Computed values

r2SCAN run on NbTa2CN2 (P-6m2) finished: intrinsic resistivity at 300 K = 24 μΩ·cm
r2SCAN run on D022 titanium trialuminide, uniaxially strained by +2% along [110] finished: intrinsic resistivity at 300 K = 11 μΩ·cm [experimental value: TiAl3 (I4/mmm): resistivity = 20 μΩ cm (film, approximate value)]
PBEsol run on α-hafnium metal, +6.75% shear, axes [1-100] and [11-20] finished: intrinsic resistivity at 300 K = 44 μΩ·cm [experimental value: unstrained Hf (hcp, P63/mmc): resistivity = 29.6 μΩ cm]
PBEsol run on rocksalt zirconium(IV) carbide (Fm-3m) finished: intrinsic resistivity at 300 K = 16 μΩ·cm [experimental value: resistivity = 70 μΩ cm (cubic)]
r2SCAN run on AgAu3 (P-3m1) finished: intrinsic resistivity at 300 K = 3 μΩ·cm
PBEsol run on Rh2CuAl (Pmm2) finished: intrinsic resistivity at 300 K = 10 μΩ·cm
r2SCAN run on α-nickel sulphide (P6_3/mmc), 5 GPa finished: intrinsic resistivity at 300 K = 37 μΩ·cm
PBEsol run on TiW3 (P4/mmm) finished: intrinsic resistivity at 300 K = 6 μΩ·cm
PBEsol run on ZrWN (P3m1) (remark: doubtful) finished: intrinsic resistivity at 300 K = 19 μΩ·cm
r2SCAN run on elemental barium (Ba) (Im-3m), ε = +2.4% along [111], all other strain components zero finished: intrinsic resistivity at 300 K = 25 μΩ·cm [experimental value: unstrained Ba (Im-3m): resistivity = 36 μΩ cm (293 K, electrical conductivity)]
PBEsol run on Ta2RuCu (I4/mmm) finished: intrinsic resistivity at 300 K = 27 μΩ·cm
r2SCAN run on gamma-TiAl (P4/mmm), at 15 GPa finished: intrinsic resistivity at 300 K = 14 μΩ·cm [experimental value: TiAl (phase not stated) at ambient pressure: resistivity = 48.5 μΩ cm (fused sample)]
PBEsol run on TaMo (P4/mmm), superlattice period 3 + 3 finished: intrinsic resistivity at 300 K = 7 μΩ·cm
r2SCAN run on AuCu3-type ScIn3 (Pm-3m) finished: intrinsic resistivity at 300 K = 15 μΩ·cm
PBEsol run on cubic lutetium dihydride, 4 GPa finished: intrinsic resistivity at 300 K = 11 μΩ·cm [experimental value: LuH2 (cubic fluorite, Fm-3m) at ambient pressure: resistivity = 9.3 μΩ cm (295 K, four-probe resistivity)]
PBEsol run on beta-elemental tin (I4_1/amd) finished: intrinsic resistivity at 300 K = 10 μΩ·cm [experimental value: resistivity = 12 μΩ cm (metallic)]
PBEsol run on fcc copper, -2.25% biaxial (001) strain at constant perpendicular cell length finished: intrinsic resistivity at 300 K = 1 μΩ·cm [experimental value: unstrained Cu (Fm-3m): resistivity = 1.72 μΩ cm (bulk)]
PBEsol run on B2 ZrRu (Pm-3m), (001) biaxial strain, ε = -1.5% finished: intrinsic resistivity at 300 K = 6 μΩ·cm
PBEsol run on Ti2GaC MAX phase (remark: doubtful) finished: intrinsic resistivity at 300 K = 13 μΩ·cm
PBEsol run on beryllium (Be) (P6_3/mmc) finished: intrinsic resistivity at 300 K = 3 μΩ·cm [experimental value: resistivity = 4 μΩ cm (α hcp, 293 K)]
r2SCAN run on ε-dititanium nitride, (001) biaxial strain, ε = +3.6% finished: intrinsic resistivity at 300 K = 34 μΩ·cm
r2SCAN run on alpha-calcium metal finished: intrinsic resistivity at 300 K = 6 μΩ·cm [experimental value: resistivity = 3.43 μΩ cm (fcc, 273 K)]
PBEsol run on rutile osmium(IV) oxide, 5 GPa finished: intrinsic resistivity at 300 K = 28 μΩ·cm [experimental value: OsO2 (P42/mnm) at ambient pressure: resistivity = 15 μΩ cm (295 K)]
PBEsol run on hcp yttrium, 1.5 GPa finished: intrinsic resistivity at 300 K = 53 μΩ·cm [experimental value: Y (α, P63/mmc) at ambient pressure: resistivity = 60.2 μΩ cm (293 K)]